SbN9 (R-3, no. 148) (P = 2 GPa) was studied in HSE12s, where its strong-absorption edge at α = 10 × 10⁴ cm⁻¹ equals 4.424 eV, its optical reflectance for 589 nm light equals 15.14 %, its real refractive index (589 nm) equals 2.274, its extinction coefficient at 589 nm equals 0.000, its real refractive index (193 nm) equals 2.135 and its extinction coefficient at 193 nm equals 1.240.
O (P42/mnm) (at 6 GPa) was studied in HSE06+D3, where its strong-absorption edge at α = 10 × 10⁴ cm⁻¹ equals 7.748 eV, its optical reflectance for 589 nm light equals 3.417 %, its real refractive index (589 nm) equals 1.454, its extinction coefficient at 589 nm equals 0.000, its real refractive index (193 nm) equals 1.622 and its extinction coefficient at 193 nm equals 0.000. In experiments on O2 (solid) at ambient pressure, the refractive index is 1.25 (4 K).
CaPbC2O6 (R-3) was studied in r²SCAN, where its strong-absorption edge at α = 10 × 10⁴ cm⁻¹ equals 4.813 eV, its optical reflectance for 589 nm light equals 9.092 %, its real refractive index (589 nm) equals 1.863, its extinction coefficient at 589 nm equals 0.000, its real refractive index (193 nm) equals 2.223 and its extinction coefficient at 193 nm equals 0.832.
Within SCAN, Ag3PO4 (P-43n) (+1.6% uniaxial strain along [001]) is found to have a strong-absorption edge at α = 10 × 10⁴ cm⁻¹ of 4.061 eV, an optical reflectance for 589 nm light of 13.04 %, a real refractive index (589 nm) of 2.127, an extinction coefficient at 589 nm of 0.068, a real refractive index (193 nm) of 2.000 and an extinction coefficient at 193 nm of 0.992. Experimentally, unstrained Ag3PO4 (P-43n) has a refractive index of 1.975 (powder, at 589 nm, grain immersion in index oils).